Simulation summary

AgGaAl (R-3m, #166)
functional: PET-OMat-S (machine-learned potential)
lowest zone-centre optic mode frequency (negative when imaginary): 31.46 cm-1

indium monobismuthide (R-3m, #166)
functional: MACE-MPA-0 (machine-learned potential)
Θ_D (elastic): 83.69 K
lab value: InBi (P4/nmm): Debye temperature 120 K (single crystal, calorimetric, adiabatic heat-pulse calorimetry)